Benchmark for PaAs2 (P4/nmm)

Volume: calculated: r2SCAN+rVV10 21.6 Å³/atom; GGA-PBE 21.91 Å³/atom; r²SCAN 21.85 Å³/atom; rev-vdW-DF2 21.69 Å³/atom; GGA-PBEsol 21.05 Å³/atom | experiment: 21.33 Å³/atom (diffraction)